First-principles data

Q: What does r2SCAN-L give for Co$_{4}$Ni$_{4}$AsP$_{3}$ [I4mm, tetragonal] (under 5 GPa pressure)?
A: The calculated band gap is 0.00 eV.

Q: What does GGA-PBEsol give for AgAu [P4/nmm, tetragonal] (in the AgIn lattice) (remark: doubtful)?
A: The mean distance to the closest neighbouring atom is 3.007 angstrom.

Q: What does DD-PBE0 give for SiSbH [P3m1]?
A: The calculated band gap is 1.95 eV.

Task: estimate the HSE06+BSE result for Mg2SiO4 [Fd-3m] (-1.5% uniaxial strain along [111]).
Answer: binding energy of the first direct exciton 0.626 eV and n at 589 nm including e–h interaction 1.741
Experimentally, unstrained Mg2SiO4 (olivine) has a refractive index of 1.651 (at 589 nm, mean index).

Q: What does HSE give for gamma-TaNO (-1.2% biaxial strain parallel to (100))?
A: The calculated minimum direct energy gap is 3.571 eV.
As measured, unstrained TaNO (C2/m) has a smallest direct gap of 2.59 eV (powder, optical).

Q: What does DFT-LDA give for ZrCl$_{4}$ [I$\bar{4}$2m, tetragonal] (under 4 GPa pressure) (remark: without LO-TO splitting)?
A: The ω$_{max}$(Γ) is 436 1/cm.

Q: What does r2SCAN+D3(BJ) give for ilmenite-type MgGeO$_{3}$ (remark: doubtful: it includes the strain energy of another functional's geometry)?
A: The formation energy is -2.40 eV atom⁻¹.
In the lab, MgGeO3 (phase not stated) shows a formation enthalpy of -1208.3 kJ/mol (298 K).

Task: estimate the r²SCAN result for AgF$_{2}$H [P6$_{3}$/mmc, hexagonal] (shear strain of +1.5% between the [1$\bar{1}$00] and [0001] directions).
Answer: lowest q = 0 optical phonon frequency ν$_{opt}$ (minus sign if imaginary) 17.35 1/cm, relative permittivity ε$_{r}$ (electronic contribution, averaged over directions) 2.299 and long-wavelength refractive index n$_{∞}$ averaged over polarisation directions 1.516

Task: estimate the sX-LDA result for tetragonal SiS2 [I-42d].
Answer: calculated band gap 3.73 eV

Task: estimate the TASK result for K$_{2}$LiI$_{2}$Br [Immm, orthorhombic].
Answer: effective mass of electrons 0.41 m₀

Task: estimate the GGA-PBEsol result for W3VCN [Imm2] (-1.5% biaxial strain in the (010) plane).
Answer: calculated band gap 0.00 eV

Task: estimate the r²SCAN result for InB2As3 [I-4m2].
Answer: mean atomic volume 17.9 Å3/atom

Task: estimate the SevenNet-l3i5 (machine-learned potential) result for SrAg$_{5}$Ga [I$\bar{4}$m2, tetragonal] (remark: without LO-TO splitting).
Answer: ω$_{max}$(Γ) 167 1/cm

Task: estimate the rev-vdW-DF2 result for Bi$_{2}$S$_{2}$Se [R3m, rhombohedral].
Answer: elastic modulus C$_{13}$ 20.61 GPa, elastic modulus C$_{33}$ 37.07 GPa, elastic modulus C$_{44}$ 21.00 GPa and ν$_{VRH}$ 0.241

Task: estimate the HSE result for La$_{3}$P$_{2}$Se [Immm, orthorhombic].
Answer: θ$_{D}$ from elastic constants 319.1 K

Task: estimate the r²SCAN result for Hf5Cd [P4/mmm].
Answer: lowest q = 0 optical phonon frequency ν$_{opt}$ (minus sign if imaginary) 54.43 1/cm

Task: estimate the PET-OMat-S (machine-learned potential) result for MoP4 [C2/m].
Answer: formation energy -0.32 eV atom⁻¹

Q: What does GGA-PBEsol give for KLaAg$_{2}$I$_{6}$ [R3, rhombohedral]?
A: The G$_{VRH}$ is 4.71 GPa, the polycrystalline Young's modulus (Hill) is 13.24 GPa, the elastic modulus C$_{11}$ is 30.22 GPa, the elastic modulus C$_{12}$ is 22.58 GPa and the elastic modulus C$_{13}$ is 18.61 GPa.

Q: What does HSE give for InAsO4 [I41/a] (on the lattice of BiAsO4)?
A: The calculated minimum direct energy gap is 2.148 eV.

Q: What does r2SCAN+SOC give for Nb8AsP7 [Cmm2]?
A: The mean atomic volume is 16.2 Å3/atom.

Q: What does HSE12 give for bcc V?
A: The calculated band gap is 0.00 eV.
In the lab, it shows a band gap of 0 eV (a metal, no gap).

Task: estimate the EAM (force field) result for CuAg8 [I4/mmm] (remark: without LO-TO splitting).
Answer: ω$_{max}$(Γ) 162 1/cm

Task: estimate the DFT-LDA result for Ru$_{2}$NiAl$_{3}$ [P$\bar{3}$m1, trigonal] (remark: without LO-TO splitting).
Answer: ω$_{max}$(Γ) 372 1/cm

Q: What does r2SCAN+D3(BJ)-ATM give for InAl3As4 [Pmm2] (on the lattice of InAl3P4)?
A: The lowest q = 0 optical phonon frequency ν$_{opt}$ (minus sign if imaginary) is 51.54 1/cm, the relative permittivity ε$_{r}$ (electronic contribution, averaged over directions) is 8.495 and the long-wavelength refractive index n$_{∞}$ averaged over polarisation directions is 2.914.

Q: What does DFT-LDA give for Cs$_{2}$Na$_{2}$TiTe$_{4}$ [C222, orthorhombic]?
A: The effective mass of electrons is 1.44 m₀.

Task: estimate the HSE result for orthorhombic CsPbBr3 [Pnma].
Answer: mean atomic volume 39.6 Å3/atom
Measurements on CsPbBr3 (Pnma) find a volume of 39.83 Å³/atom (diffraction).

Q: What does PET-OMat-S (machine-learned potential) give for SrCaIr$_{2}$Fe$_{2}$Sn$_{4}$ [C222, orthorhombic] (remark: not the ground state)?
A: The mean atomic volume is 22.2 Å3/atom.

Task: estimate the HSE result for MgLu$_{2}$O$_{4}$ [Imma, orthorhombic].
Answer: calculated minimum direct energy gap 5.240 eV, G$_{VRH}$ 54.16 GPa, polycrystalline Young's modulus (Hill) 144.3 GPa, ν$_{VRH}$ 0.333, polycrystalline longitudinal sound velocity 5.261 km s⁻¹ and shear sound speed (polycrystalline) 2.636 km s⁻¹

Task: estimate the r²SCAN result for Zr$_{2}$N [P$\bar{3}$1m, trigonal].
Answer: calculated band gap 0.00 eV

Task: estimate the HSE06+D3 result for Sr$_{2}$SI$_{2}$ [R$\bar{3}$m, rhombohedral].
Answer: calculated minimum direct energy gap 4.472 eV

Task: estimate the vdW-DF3-opt1 result for Ti2N2O [I4/mmm].
Answer: calculated band gap 0.60 eV

Task: estimate the rev-vdW-DF2 result for Ga$_{3}$BP$_{3}$Bi [Amm2, orthorhombic].
Answer: hole effective mass (harmonic mean over directions) 0.118 m₀